formula	symmetry	system	theory	remark	result	lab value
HfSSe	Pnma	-	SevenNet-l3i5 (machine-learned potential)	-	average volume per atom 21.5 A^3/atom	-
Nb<sub>2</sub>GaC MAX phase	P6<sub>3</sub>/mmc	+1.2% biaxial strain parallel to (11-20)	r²SCAN	-	average volume per atom 14.7 A^3/atom	-
AuAlSeS	P2	-	HSE	-	calculated energy band gap 1.39 eV	-
Cr<sub>2</sub>Se<sub>3</sub>	R-3c	-	LDA	-	mean density of states in a window of roughly ±0.2 eV centred on E<sub>F</sub> 0.142 states/eV per atom; spin polarization near the Fermi level 84.03 %; largest local magnetic moment (spin contribution) 2.925 μ_B	Cr2Se3 (R-3): ordered moment = 2.6 μB (for Cr, 6.5 K, quoted from the magnetic structure study of Adachi et al.)
NiSi2	Fm-3m	+2% biaxial strain in the (001) plane	LDA	-	bulk resistivity × MFP, basal plane 11.87 10⁻¹⁶ Ω m²; (ρλ)_c 13.88 10⁻¹⁶ Ω m²; elastic strain energy 4.826 meV/atom; mean in-plane stress (negative in compression) 2.781 GPa	-
Co<sub>2</sub>PtPdSi<sub>2</sub>	P4mm	+2.25% uniaxial deformation along [110]	HSE	-	lowest ω<sub>opt</sub>(Γ) (< 0 if imaginary) 92.06 cm⁻¹	-
Zr2SSeTe2	P3m1	+0.8% uniaxial strain along [11-20]	r2SCAN+D3(BJ)	-	mean density of states in a window of roughly ±0.2 eV centred on E<sub>F</sub> 0.375 states/eV per atom; elastic strain energy 0.422 meV/atom; tension-positive uniaxial stress 0.645 GPa	-
NiCu<sub>2</sub>Si	I-4m2	-	r²SCAN	-	c<sub>13</sub> 184.9 GPa; c<sub>33</sub> 216.0 GPa; c<sub>44</sub> 92.79 GPa; VRH Poisson's ratio 0.377; polycrystalline longitudinal sound velocity 5.709 km s⁻¹; shear sound speed (polycrystalline) 2.541 km s⁻¹	-
GaAlBAs<sub>3</sub>	C222<sub>1</sub>	-	r²SCAN	-	average volume per atom 19.4 A^3/atom	-
Ni<sub>2</sub>AuSn<sub>2</sub>	P3m1	at a pressure of 3 GPa	r²SCAN	-	volume strain ε<sub>V</sub> -2.153 %	-
NiAg<sub>2</sub>	I4/mmm	-	PET-OMat-S (machine-learned potential)	-	c<sub>44</sub> 58.49 GPa; VRH Poisson's ratio 0.355; polycrystalline longitudinal sound velocity 4.021 km s⁻¹; shear sound speed (polycrystalline) 1.906 km s⁻¹; elastic Debye temperature θ<sub>D</sub> 257.2 K	-
HfZrNiS<sub>4</sub>	Cm	-	r²SCAN	-	average volume per atom 19.1 A^3/atom	-
monoclinic HfO<sub>2</sub>	P2<sub>1</sub>/c	+1% uniaxial deformation along [001]	GGA-PBEsol	-	lowest ω<sub>opt</sub>(Γ) (< 0 if imaginary) 110.2 cm⁻¹; directionally averaged lattice thermal conductivity κ<sub>L</sub> at 300 K 12.14 W/mK; average lattice thermal conductivity of the isotopically pure crystal at 300 K 12.18 W/mK	unstrained HfO2 (monoclinic, P21/c): thermal conductivity = 1.14 W/(m K)
Ba<sub>2</sub>PtZnN	P4/mmm	-	HSE	doubtful: it includes the strain energy of another functional's geometry	formation enthalpy -0.40 eV per atom	-
CaSb2SnO6	R3	-	rMS-RPBEl	doubtful	average volume per atom 17.4 A^3/atom	-
Pb2TeCl2	R-3m	-	rVV10	-	bulk elastic modulus 26 GPa	-